Computed values

[PBE] tungsten disulfide, 2D sheet: electron affinity (EA) = 3.87 eV
[PBEsol] lithium gallium telluride (R-3m): average volume per atom = 23.9 Å^3/atom
[PET-OMAD-S (machine-learned potential)] Sc3Ga2N5 (I4/mmm): average volume per atom = 10.6 Å^3/atom
[SevenNet-l3i5+D3(BJ) (machine-learned potential)] TiO2-II (Pbcn): average volume per atom = 10.3 Å^3/atom; vs measured: TiO2 (P42/mnm): volume = 10.38 Å³/atom (diffraction)